Computed values

| crystal | space group | case | theory | theoretical widest band gap in the vicinity of the Fermi level [eV] | theoretical E_gap (HOMO-LUMO) [eV] | experiment |
|---|---|---|---|---|---|---|
| TeO3 | R-3c | Re substituting for Te, 1 in 8 | HSE06 | 2.947 | 0.000 | undoped TeO3 (R-3c): band gap = 3.1 eV (reanalysis of a published diffuse reflectance spectrum) |